Simulation summary

crystal  space group  system  experiment  method  remark  result
BeMg3S2Se2  R3m  -  -  HLE16  -  hole effective mass (harmonic mean over directions) 0.882 m0
fluorite calcium fluoride  -  [111] axis strained uniaxially by +1%  -  PBEsol  -  hole effective mass (harmonic mean over directions) 1.963 m0; energy difference ΔE with respect to the unstrained lattice 0.353 meV/atom; σ (uniaxial, tension positive) 0.848 GPa
zinc blende beryllium selenide  F-43m  -  -  r2SCAN  -  hole effective mass (harmonic mean over directions) 0.369 m0
Si3CSe8  C2  -  -  r2SCAN+D3(BJ)  -  hole effective mass (harmonic mean over directions) 1.047 m0
PdSeBr  C2/m  -  -  vdW-DF-cx  -  hole effective mass (harmonic mean over directions) 2.010 m0
silver tetracyanoborate  P-43m  [001] axis strained uniaxially by -1.6%  -  PBEsol  doubtful  hole effective mass (harmonic mean over directions) 3.884 m0
AcInOTe2  P4/nmm  -  -  r2SCAN  -  hole effective mass (harmonic mean over directions) 0.397 m0
Y3GaO6  Cmc21  -1% biaxial strain in the (001) plane  -  HSE06  doubtful  hole effective mass (harmonic mean over directions) 1.994 m0
Sn3P4  P-43m  -  -  OFR2  -  hole effective mass (harmonic mean over directions) 0.416 m0
Li4BaAs2  R-3m  -  -  PBEsol  -  hole effective mass (harmonic mean over directions) 0.374 m0
tungstenite (tungsten disulfide)  P63/mmc  under +2.4% shear between [11-20] and [1-100]  WS2 (single-layer 2H, P63/mmc): hole mass 0.45 m_e (monolayer, doped, 85 K, ARPES)  r2SCAN+D3(BJ)  -  hole effective mass (harmonic mean over directions) 0.642 m0; energy difference ΔE with respect to the unstrained lattice 3.204 meV/atom; tangential stress 2.378 GPa
BaZrS4  C2/c  using the BaTiS4 cell parameters  -  r2SCAN  doubtful  hole effective mass (harmonic mean over directions) 1.291 m0
C4H7I2NS2  Cc  at 2.5 gigapascals  -  MS-PBEl  doubtful  hole effective mass (harmonic mean over directions) 2.400 m0
SrBi2TiO6  R3  -  -  LDA+U  -  hole effective mass (harmonic mean over directions) 2.159 m0
barium sulfide  Pm-3m  at 6 gigapascals  -  LDA  doubtful  hole effective mass (harmonic mean over directions) 0.388 m0
LiIn2Se3I  Cm  -  -  PBEsol  -  hole effective mass (harmonic mean over directions) 1.048 m0
Ca2AsI  P3m1  -  -  r2SCAN  doubtful  hole effective mass (harmonic mean over directions) 1.084 m0
SrTlO6Br  P312  -  -  LDA  doubtful  hole effective mass (harmonic mean over directions) 5.400 m0
Ba2CN2H2  P-3m1  -  -  HSE06  doubtful: two programs disagree under PBEsol  hole effective mass (harmonic mean over directions) 1.328 m0
NiNa2Mn2O6  R3  -  -  HSE06  -  hole effective mass (harmonic mean over directions) 2.467 m0; largest local magnetic moment (spin contribution) 2.974 μ_B
NbVO5  Cc  +1% uniaxial strain along [010]  -  PBEsol  -  hole effective mass (harmonic mean over directions) 2.502 m0; energy difference ΔE with respect to the unstrained lattice 0.386 meV/atom; σ (uniaxial, tension positive) 1.471 GPa
NdHI2  R3m  using the LaHI2 cell parameters  -  r2SCAN+D3(BJ)  -  hole effective mass (harmonic mean over directions) 1.650 m0; largest local magnetic moment (spin contribution) 2.959 μ_B
krypton  P63/mmc  at 8 gigapascals  -  r2SCAN+rVV10  -  hole effective mass (harmonic mean over directions) 1.056 m0
ordered Mg0.5Cd0.5S0.5Se0.5  R3m  using the MgZnSSe cell parameters  -  PBEsol  -  hole effective mass (harmonic mean over directions) 0.409 m0